Computed values

Formula  Space group  Case  Theory  Remark  Result  measured
HfTi5N5  C2/m  Zr substituting for Ti (site 1 of 3), 20% Zr  r2SCAN  -  electronic DOS in a window of about ±0.4 eV centered on the Fermi energy 0.425 states/eV per atom  -
Mo5VTi2N4  Pmm2, no. 25  -  LDA  -  electronic DOS in a window of about ±0.4 eV centered on the Fermi energy 0.571 states/eV per atom  -
CuAg5Au6  Immm, no. 71  -  PBEsol  -  electronic DOS in a window of about ±0.4 eV centered on the Fermi energy 0.266 states/eV per atom  -
Mo8AlCdGe2C4  Imm2  -  r2SCAN  -  electronic DOS in a window of about ±0.4 eV centered on the Fermi energy 0.514 states/eV per atom; ΔH_mix relative to Mo4AlGeC2 (P-6m2) and Mo4CdGeC2 (P-6m2) 5.957 meV atom⁻¹  -
B8 aluminum phosphide  -  cobalt at the aluminum position, 1 in 18  HSE06  -  electronic DOS in a window of about ±0.4 eV centered on the Fermi energy 0.092 states/eV per atom  -
CrMoC2  P-3m1, no. 164  -  r2SCAN  -  electronic DOS in a window of about ±0.4 eV centered on the Fermi energy 0.484 states/eV per atom  -
ZrAuGa2  P4/mmm  neutral Zr-on-Au antisite, 32-atom cell  MS0  -  electronic DOS in a window of about ±0.4 eV centered on the Fermi energy 0.368 states/eV per atom  -
PtCoBa2O6  Fm-3m, no. 225  iron at the cobalt position, 1 in 4  r²SCAN+rVV10  not the ground state  electronic DOS in a window of about ±0.4 eV centered on the Fermi energy 0.428 states/eV per atom; near-EF spin polarization -80.25 %; total magnetization of the cell 21 μ_B; largest local spin magnetic moment μ_spin 3.905 μ_B  -
Pt4Sr2Si3  C2, no. 5  neutral helium at an interstitial site, 36-atom cell  r2SCAN  -  electronic DOS in a window of about ±0.4 eV centered on the Fermi energy 0.477 states/eV per atom  -
Fe2VTiTa2  C2/m, no. 12  -  r²SCAN+rVV10  -  electronic DOS in a window of about ±0.4 eV centered on the Fermi energy 0.938 states/eV per atom; ΔH_mix relative to TaVFe (Imma) and TaTiFe (Imma) 39.62 meV atom⁻¹  -
In5GaAs2Sb4  Pm  Ge substituting for Sb (site 4 of 4), 1 in 8  PBEsol  -  electronic DOS in a window of about ±0.4 eV centered on the Fermi energy 0.460 states/eV per atom  -
Nb2Zr2CN  P4mm, no. 99  -  PBEsol  -  electronic DOS in a window of about ±0.4 eV centered on the Fermi energy 0.741 states/eV per atom  -
Ga4ZnNi3Y2  P-4m2, no. 115  neutral nickel monovacancy (5-fold site), 30-atom cell  HSE06  -  electronic DOS in a window of about ±0.4 eV centered on the Fermi energy 0.466 states/eV per atom  -
C11b Cr2Al  I4/mmm  Rh substituting for Cr, 1 in 18  vdW-DF-cx  -  electronic DOS in a window of about ±0.4 eV centered on the Fermi energy 0.716 states/eV per atom  -
Cr2WTiN2  P4mm, no. 99  -  r2SCAN  -  electronic DOS in a window of about ±0.4 eV centered on the Fermi energy 0.398 states/eV per atom  -
Nb3HfC2N2  Cm, no. 8  -  HSE06  -  electronic DOS in a window of about ±0.4 eV centered on the Fermi energy 0.293 states/eV per atom  -
Al2Mo3Nb3C4  P3m1, no. 156  neutral aluminum self-interstitial, 48-atom cell  HSE06  doubtful: the cells may differ in a second way, such as a distortion that only some of them made, so their differences needn't come from the stated change  electronic DOS in a window of about ±0.4 eV centered on the Fermi energy 0.414 states/eV per atom  -
C54 titanium disilicide  Fddd, no. 70  rhenium at the silicon position, 1 in 24  r²SCAN+SOC  -  electronic DOS in a window of about ±0.4 eV centered on the Fermi energy 0.380 states/eV per atom  -
PtIrTiMg  I-4m2, no. 119  palladium at the platinum position, 1 in 8  PBEsol  doubtful: the average over energy may be far from the value at the Fermi level itself, and can even change the other way  electronic DOS in a window of about ±0.4 eV centered on the Fermi energy 0.384 states/eV per atom  -
V3CaO8  C2/m, no. 12  -  PBEsol  -  electronic DOS in a window of about ±0.4 eV centered on the Fermi energy 0.314 states/eV per atom; near-EF spin polarization 83.52 %; shear modulus (VRH average) 38.94 GPa; VRH Young's modulus 98.58 GPa; largest local spin magnetic moment μ_spin 0.709 μ_B; Poisson's ratio (Hill) 0.266  -
Al3NiNb2  P63/mmc, no. 194  neutral aluminum on the nickel site, 36-atom cell  PBEsol  doubtful: the average over energy may be far from the value at the Fermi level itself, and can even change the other way  electronic DOS in a window of about ±0.4 eV centered on the Fermi energy 0.419 states/eV per atom  -
GaCo7  Fm-3m, no. 225  zinc at the gallium position, 1 in 4  r²SCAN+rVV10  -  electronic DOS in a window of about ±0.4 eV centered on the Fermi energy 0.799 states/eV per atom; near-EF spin polarization -66.66 %; total magnetization of the cell 48.3 μ_B; largest local spin magnetic moment μ_spin 1.940 μ_B  -
Sr2Pd4GeBi3  P-4m2, no. 115  neutral palladium monovacancy (site 2 of 3), 30-atom cell  HSE06  -  electronic DOS in a window of about ±0.4 eV centered on the Fermi energy 0.431 states/eV per atom  -
Cu3Pt  C2/m, no. 12  -  SOGGA  -  electronic DOS in a window of about ±0.4 eV centered on the Fermi energy 0.340 states/eV per atom  -
Y2BaS3  P-3m1, no. 164  -  BEEF-vdW  -  electronic DOS in a window of about ±0.4 eV centered on the Fermi energy 0.410 states/eV per atom  -
D019 SnFe3  P63/mmc, no. 194  -  HISS  doubtful: the cells may be in different spin or electronic states, so their differences needn't come from the stated change  electronic DOS in a window of about ±0.4 eV centered on the Fermi energy 0.317 states/eV per atom; near-EF spin polarization -34.27 %; largest local spin magnetic moment μ_spin 3.080 μ_B  ordered moment 2.2 μB (for Fe, saturation magnetisation)
Co3SrGe2  P6/mmm, no. 191  aluminum at the germanium position, 1 in 12  r²SCAN-L  -  electronic DOS in a window of about ±0.4 eV centered on the Fermi energy 0.909 states/eV per atom  -
ordered Sn0.5Ge0.5  R3m, no. 160  -  rev-vdW-DF2  -  electronic DOS in a window of about ±0.4 eV centered on the Fermi energy 0.099 states/eV per atom  -
AlMoN2  P3m1, no. 156  -  r²SCAN+SOC  -  electronic DOS in a window of about ±0.4 eV centered on the Fermi energy 0.611 states/eV per atom  -
MnAl (manganese aluminum)  P4/mmm, no. 123  -  r2SCAN  -  electronic DOS in a window of about ±0.4 eV centered on the Fermi energy 0.504 states/eV per atom; near-EF spin polarization -44.48 %; largest local spin magnetic moment μ_spin 2.640 μ_B  MnAl (τ, P4/mmm): ordered moment 1.94 μB (for Mn)
CaNiAgGe  P4/nmm  Si substituting for Ge, 1 in 8  HSE06  -  electronic DOS in a window of about ±0.4 eV centered on the Fermi energy 0.416 states/eV per atom  -
RuIrO4  Cmmm  -  optB86b-vdW  -  electronic DOS in a window of about ±0.4 eV centered on the Fermi energy 0.508 states/eV per atom  -